Computed values

| crystal | space group | system | theory | formation energy [eV/atom] | lab value |
|---|---|---|---|---|---|
| TlScS<sub>2</sub> | P6<sub>3</sub>/mmc, #194 | - | r2SCAN | -1.59 | - |
| LaCo<sub>2</sub>Ge<sub>2</sub> | I4/mmm, #139 | - | r2SCAN | -0.54 | - |
| CuHg2GaTe4 | I-42m | - | r2SCAN+rVV10 | -0.23 | - |
| TaV<sub>2</sub>F | Cmcm, #63 | non-spin-polarized | r2SCAN | -0.30 | - |
| NiSi<sub>32</sub> | I-43m, #217 | non-spin-polarized | r2SCAN+rVV10 | 0.03 | - |
| Li3Mg4In | R-3m | - | r2SCAN | -0.14 | - |
| nitronium hexafluoroarsenate ((NO<sub>2</sub>)AsF<sub>6</sub>) | C2/m, #12 | - | r2SCAN+rVV10 | -1.69 | - |
| Pd2MnSn | Fm-3m | - | r2SCAN | -0.53 | - |
| AgTaWO6 | R3 | - | r2SCAN+U | -2.25 | - |
| ZrAgZn | P4/nmm, #129 | - | r2SCAN | -0.12 | - |
| Ba<sub>4</sub>Ge<sub>2</sub>O | P2<sub>1</sub>/m, #11 | - | r2SCAN | -1.18 | - |
| MgBe2Se3 | Cc | - | r2SCAN+rVV10 | -1.07 | - |
| TiPd<sub>15</sub>B<sub>8</sub> | Cm, #8 | - | r2SCAN | -0.27 | - |
| CaMn<sub>5</sub>I<sub>12</sub> | C2/m, #12 | - | r2SCAN+U+rVV10 | -1.01 | - |
| Fe<sub>3</sub>Ni<sub>13</sub> | Im-3m, #229 | - | r2SCAN | -0.09 | - |
| CuUF<sub>6</sub> | R-3, #148 | - | r2SCAN+rVV10 | -3.16 | - |
| wolframite-type manganese molybdate | P2/c, #13 | - | r2SCAN+rVV10 | -2.22 | MnMoO4 (C2/m): formation enthalpy -284.8 kcal/mol (298 K, solution calorimetry) |
| Zr<sub>8</sub>Mo<sub>15</sub>TeO<sub>64</sub> | Cm, #8 | - | rev-vdW-DF2 | -2.41 | - |
| calcium orthovanadate (Ca<sub>3</sub>V<sub>2</sub>O<sub>8</sub>) | C2/m, #12 | - | HSE06 | -2.91 | Ca3V2O8 (R3c): formation enthalpy -3782.5 kJ/mol (298 K) |
| MgSb2O6 | P42/mnm | - | r2SCAN+U+rVV10 | -2.06 | formation enthalpy -1743 kJ/mol, or -2.007 eV/atom (bystromite (tetragonal), powder, 298.15 K, high-temperature oxide melt solution calorimetry) |
| GaAlAsP | R3m, #160 | - | r2SCANh | -0.59 | - |
| Ag<sub>2</sub>MnGeTe<sub>4</sub> | I-42m, #121 | - | r2SCAN | -0.20 | - |
| Al<sub>4</sub>As<sub>3</sub>N | P-43m, #215 | - | r2SCAN | -0.62 | - |
| Li<sub>5</sub>Fe<sub>7</sub>O<sub>12</sub> | C2, #5 | - | HSE06 | -1.84 | - |
| Cu<sub>2</sub>GeSe<sub>2</sub>S | Imm2, #44 | - | HSE06 | -0.35 | - |
| Ni<sub>2</sub>VTe<sub>3</sub> | P6<sub>3</sub>/mmc, #194 | - | r2SCAN+rVV10 | -0.26 | - |
| gallium arsenate (GaAsO<sub>4</sub>) | Cmmm, #65 | - | r2SCAN | -1.61 | GaAsO4 (P3121): formation enthalpy -240.6 kcal/mol (298 K) |
| CsCl-type CsI | Pm-3m | no spin | r2SCAN | -1.78 | CsI (Pm-3m): formation enthalpy -346.6 kJ/mol (298.15 K, evaluated thermochemical data) |
| In2V2O7 | C2/m | - | r2SCANh | -2.29 | - |
| CrTi<sub>2</sub>O<sub>6</sub> | C2/m, #12 | - | r2SCAN+U | -2.76 | - |
| Mg<sub>2</sub>ZnTe<sub>3</sub> | Cc, #9 | - | HSE06 | -0.89 | - |
| BiInS<sub>2</sub> | P2<sub>1</sub>/c, #14 | non-spin-polarized | r2SCAN+rVV10 | -0.48 | - |